crystal & symmetry & system & theory & remark & result & lab value \\
\hline
2H-InCuO$_2$ & P6$_3$/mmc & In-site Pb, 1 out of 8 & hybrid DFT (HSE06) & - & calculated widest gap near the Fermi level 0.654 eV; calculated gap between filled and empty levels 0.000 eV & - \\
fcc Ni & - & substitutional Mn impurity, 1 out of 27 & DFT (PBE) & - & lattice constant a 3.527 Å; mean distance from the doped site to its 12 nearest neighbours 2.496 Å; change in volume per atom 0.633 % & - \\
NaC(1 1 0) surface & I4$_1$/acd & slab thickness = 9.5 Å & DFT (PBEsol) & - & surface energy 0.5 J/m2 & - \\
GaAlS3 & R-3 & - & DFT (r2SCAN) & - & calculated band gap 2.1 eV & - \\
Te & - & film, in (0001) orientation,, approximately 12 Å thick, with Se on the outermost Te sites & DFT (PBEsol) & - & mean distance to the nearest neighbour 2.937 Å; height between the outermost atoms 9.070 Å; distance from a replaced site to the nearest atom of the rest of the film 2.878 Å & - \\
willemite-II Si$_3$N$_4$ & - & N-site Se, 1 out of 16 & DFT (r2SCAN) & doubtful & net spin moment of the cell 0.134 μB; largest spin moment on one atom 0.007 μB & - \\
Y$_2$O$_2$Se & P$\bar{3}$m1 & neutral Cu at an interstitial site, 30-atom supercell & DFT (PBE) & - & largest shift of a host atom 0.225 Å & - \\
α-GeSe & Pnma & two-dimensional crystal, 4L & PBE0@PBE & - & ionization energy 5.1 eV & GeSe (orthorhombic (GeS-type, Pnma)): ionisation energy = 5.47 eV (photoemission) \\
Zn$_2$MgCdO$_4$ & Amm2 & - & DFT (PBEsol) & doubtful & static permittivity 9 & - \\
Al$_5$W(10$\bar{1}$0) surface & P6$_3$22 & slab thickness = 8.4 Å & DFT (r2SCAN) & - & density of states within about 0.2 eV of the Fermi level 0.444 states/eV per atom & - \\
MnTe$_2$(0 0 1) surface & Pa$\bar{3}$ & slab thickness = 6.4 Å & DFT (PBE) & - & density of states within about 0.2 eV of the Fermi level 0.833 states/eV per atom; spin polarisation near the Fermi level -4.94 %; largest spin moment on one atom 3.641 μB & - \\
Al$_2$GaInSeS$_5$ & Pm & - & DFT (PBEsol) & - & density 3.392 g/cm³; mean distance to the nearest neighbour 2.303 Å; lattice constant a 5.831 Å; lattice constant b 3.683 Å; lattice constant c 10.89 Å; β of the conventional cell 90.46 ° & - \\
CoNi2Si6 & Immm & Zn substituting for Si (next to 2 Co and 2 Ni), 1 in 24 & r2SCAN+SOC & doubtful: it includes the strain energy of another functional's geometry & substitution energy 0.5 eV & - \\
PdHf$_2$(1 1 0) surface & I4/mmm & slab thickness = 11.5 Å & DFT (PBE) & - & work function 3.9 eV & - \\
L10 NiFe & P4/mmm & (101) surface, 12.4 Å film & DFT (PBE) & - & density of states within about 0.2 eV of the Fermi level 0.817 states/eV per atom; spin polarisation near the Fermi level -59.00 %; largest spin moment on one atom 2.803 μB & - \\
SnScSbTe$_4$ & R3m & - & LAK & doubtful: it includes the strain energy of another functional's geometry & energy of formation -0.5 eV/atom & - \\